Calculated properties

According to rVV10, galena (PbS) in Fm-3m (-1.5% uniaxial strain along [110]) has a V/N of 27 Å^3/atom. When unstrained PbS (Fm-3m) is measured, the volume is 25.91 Å³/atom (150 K, diffraction).

According to HISS, cubic Co3Si in Pm-3m ((111) plane strained biaxially by -0.75%) has a V/N of 11 Å^3/atom.

At the HSE level, BaSrPt2As2 in P-3m1 shows a V/N of 25 Å^3/atom.

At the GGA-PBEsol level, cubic CrGe4 in Im-3m shows a C44 of 67.33 GPa, a maximum local spin moment of 1.422 μ_B, a ν (Hill average) of 0.269, a polycrystalline longitudinal sound velocity of 5.006 km s⁻¹, a transverse elastic wave velocity in the polycrystal of 2.815 km s⁻¹ and a Debye temperature from elastic constants of 357.8 K.

At the PET-OMat-S+D3(BJ) (machine-learned potential) level, trigonal Ge2Sn3S4Se6 in P3m1 (remark: without LO-TO splitting) shows a highest phonon wavenumber at q = 0 (without LO–TO splitting) of 338 cm^-1.

According to GGA-PBEsol, rhombohedral LiCdSeCl in R3m has an orientationally averaged refractive index in the long-wavelength limit of 2.162.

According to GFN1-xTB (tight binding), TiGe3C4 in R3m has a bulk elastic modulus of 158 GPa.

At the GGA-PBEsol level, monoclinic La5Ta2O12 in C2/m shows a V/N of 15 Å^3/atom.

At the r²SCAN level, rhombohedral Zr2VAl3 in R-3m (uniaxial [0001] strain of +2.4%, laterally clamped) shows a lowest ω_opt(Γ) (< 0 if imaginary) of 139.6 cm^-1.

At the rVV10 level, trigonal Te4AsP3I4 in P3m1 shows a hole conductivity effective mass (directional harmonic mean) of 0.367 m₀, a modulus of rigidity (Hill average) of 16.78 GPa, an aggregate Young's modulus Y (VRH) of 42.37 GPa, a C11 of 69.26 GPa, a C12 of 20.09 GPa and a C13 of 16.40 GPa.

At the LDA level, GaSeF in R3m (at 6 GPa) (remark: without LO-TO splitting) shows a highest phonon wavenumber at q = 0 (without LO–TO splitting) of 606 cm^-1.

At the GGA-PBEsol level, orthorhombic strontium orthotitanate (Sr2TiO4) in Pbam shows a V/N of 14 Å^3/atom. Measurements on Sr2TiO4 (I4/mmm) find a volume of 13.58 Å³/atom (diffraction).

According to HSE, V4In2CO in P-3m1 has a V/N of 13 Å^3/atom.

At the evGW@r2SCAN level, rhombohedral NaAgF6 in R-3 (uniaxially strained by -1% along [1-100]) shows a computed E_g^dir of 6.780 eV.

According to EAM (force field), L21 TiCo2Al ((001) plane strained biaxially by +2.4%) (remark: without LO-TO splitting) has a highest phonon wavenumber at q = 0 (without LO–TO splitting) of 293 cm^-1.

According to MACE-MPA-0+D3(BJ) (machine-learned potential), chalcopyrite copper aluminum ditelluride has a lowest ω_opt(Γ) (< 0 if imaginary) of 53.74 cm^-1.